Computed values

[HSE03] titanium(IV) oxide (TiO2) (P4_2/nmc): calculated bandgap = 3.73 eV; vs experiment: TiO2 (anatase, I41/amd): band gap = 3.2 eV (bulk value)
[rSCAN] SrLaCuO4 (Cmcm): calculated bandgap = 0.00 eV
[GGA-PBE] Li2BiSbO4 (Pmma): calculated bandgap = 0.39 eV
[GW (G0W0@PBE)] hafnium(IV) silicate (HfSiO4) (F-43m): calculated bandgap = 7.03 eV; vs experiment: HfSiO4 (amorphous): band gap = 6.0 eV
[GGA-PBEsol] alpha-quartz SiO2 (P3221): calculated bandgap = 5.79 eV; vs experiment: band gap = 8.9 eV (hexagonal, direct)
[GGA-PBE] MgZnGeSe4 (C2/m): calculated bandgap = 0.00 eV
[GGA-PBEsol] MnP-type zirconium monotelluride (Pnma): calculated bandgap = 0.00 eV
[GLLB-SC] CdPbO2 (P4mm), pressurized to 6 GPa: calculated bandgap = 2.09 eV
[GW (G0W0@PBEsol)] half-Heusler titanium cobalt antimonide (F-43m), (111)-plane biaxial strain: -3%: calculated bandgap = 1.37 eV
[GLLB-SC] As2STe2 (R3m): calculated bandgap = 0.46 eV
[GW (G0W0@PBE)] rutile tin(IV) oxide (P4_2/mnm), (001)-plane biaxial strain: -1%: calculated bandgap = 1.93 eV; vs experiment: unstrained SnO2 (P42/mnm): band gap = 3.5 eV (approximate)
[PBE0] indium(II) telluride (InTe) (P-6m2): calculated bandgap = 1.41 eV; vs experiment: InTe (I4/mcm): band gap = 0.22 eV (polycrystal, optical absorption)
[GW (G0W0@PBE)] Al3P2As (Imm2), -1% strain applied along the [001] axis: calculated bandgap = 2.14 eV
[r²SCAN] In3Al5 (P2/m): calculated bandgap = 0.00 eV
[GGA-PBE] Mo2Ru2NiSi4 (P3m1): calculated bandgap = 0.00 eV
[HSE03] MgCaZnO3 (P3m1): calculated bandgap = 3.31 eV